| crystal | symmetry | system | measured | theory | remark | ionization energy [eV] |
|---|---|---|---|---|---|---|
| (10-10)-oriented ordered Sn0.25Ge0.75 surface | P-3m1, trigonal | 14.4 Å thick hydrogen-passivated film | - | DFT-r2SCAN | - | 4.31 |
| (11-20)-oriented Ca2IN surface | R-3m, rhombohedral | t_film = 3.8 Å | - | HSE06@PBE | - | 4.04 |
| (11-20)-oriented ordered In0.5Ga0.5Te surface | R-3m, rhombohedral | t_film = 8.6 Å | - | DFT-r2SCAN | - | 5.21 |
| (11-20)-oriented BiNaS2 surface | R-3m, rhombohedral | t_film = 6.1 Å | - | DFT-PBEsol | - | 4.52 |
| (11-20)-oriented PbSSnTe surface | R3m, rhombohedral | t_film = 8.6 Å | - | DFT-HSE06 | - | 4.74 |
| Al2GeSiO7 | Cm | (010) surface, 7.8 Å film | - | r2SCAN+D3(BJ)-ATM | - | 7.69 |
| (11-20)-oriented NaOSY surface | P3m1, trigonal | t_film = 8.5 Å | - | DFT (LDA) | - | 5.07 |
| (001)-oriented IIn surface | Cmcm, orthorhombic | t_film = 9.3 Å | - | DFT-PBEsol | - | 5.15 |
| (11-20)-oriented ordered Cd0.25Zn0.75O surface | P3m1, trigonal | t_film = 8.2 Å | - | PBE+D3(BJ) | - | 5.87 |
| BiSbSe4Sn | - | ultrathin sheet | - | DFT-r2SCAN | doubtful | 5.69 |
| β-Zn2V2O7 | C2/m | (110) surface, 10.1 Å film | - | DFT-r2SCAN | - | 7.89 |
| F2Sr | - | (110) slab, roughly 8 Å in thickness, outermost Sr sites occupied by Ca | - | DFT-PBE | - | 6.85 |
| (10-10)-oriented wurtzite OZn surface | - | t_film = 8.4 Å | ionisation energy = 7.82 eV ((10-10) face) | DFT-PBEsol | - | 5.86 |
| (001)-oriented BeInN surface | Cmce, orthorhombic | t_film = 5.0 Å | - | DFT-PBEsol | - | 4.31 |
| CaCl2 | - | (111) film, about 8 Å thick, with F for the outermost Cl | - | HSE06@PBE | - | 7.71 |
| ordered GeS0.5Se0.5 | Pmc21, orthorhombic | ultrathin sheet, 2 ML | GeS0.5Se0.5 (alloy, Pnma): ionisation energy = 5.6 eV (XPS) | DFT (LDA) | - | 4.66 |
| (010)-oriented M'-type O4TaY surface | - | t_film = 5.4 Å | - | DFT-PBE | - | 7.46 |
| (001)-oriented KS2Sb surface | C2/c, monoclinic | t_film = 8.8 Å | - | DFT-r2SCAN | - | 4.77 |
| SiGe | P-3m1 | (11-20) surface, 11.9 Å film, hydrogen-capped | - | HSEsol | - | 4.87 |
| (110)-oriented rock-salt BaSe surface | - | t_film = 9.4 Å | BaSe (cubic, Fm-3m): ionisation energy = 4.7 eV (298 K, photoelectric threshold) | HSE06@PBE | - | 4.57 |
| (11-20)-oriented Ga2NP surface | P3m1, trigonal | t_film = 7.1 Å | - | DFT-PBE | - | 5.35 |
| SnO | Pmn21 | sheet, 1 layer | SnO (P4/nmm): ionisation energy = 4.65 eV (film, p-type, measured in air, photoelectron spectroscopy in air) | HSE06@PBE | - | 6.04 |
| (11-20)-oriented wurtzite MgTe surface | P63mc, hexagonal | t_film = 6.9 Å | - | DFT-HSE06 | - | 6.34 |
| (100)-oriented ordered Cs0.5Na1.5O surface | C2/m, monoclinic | t_film = 6.7 Å | - | DFT-PBEsol | - | 2.42 |
| (001)-oriented rock-salt BrNa surface | - | t_film = 12.1 Å | - | DFT-PBE | - | 6.42 |
| ordered InTe0.5Se0.5 | Cm, monoclinic | ultrathin sheet, number of layers: 1 | - | PBE+D3(BJ) | doubtful | 5.61 |
| I2LaO2Y | Imma, orthorhombic | ultrathin sheet, 2 ML | - | optB88-vdW | - | 6.38 |
| alumotantite (AlO4Ta) | - | (010) face, t_film = 5.6 Å | - | DFT-r2SCAN | - | 7.84 |
| BiSbSe2Te | - | neutral vacancy on the Se sublattice (next to 2 Bi and 1 Sb) in a sheet, 20-atom supercell | - | DFT-PBEsol | - | 5.06 |
| Janus SSeSn | P3m1, trigonal | ultrathin sheet, 2 ML | - | PBE+D3(BJ) | doubtful | 6.34 |
| (010)-oriented CuF4Na2 surface | P21/c, monoclinic | t_film = 13.8 Å | - | revPBE | - | 5.11 |
| ordered WS1.5Se0.5 | Cm, monoclinic | ultrathin sheet, number of layers: 1 | - | optB88-vdW | doubtful | 5.41 |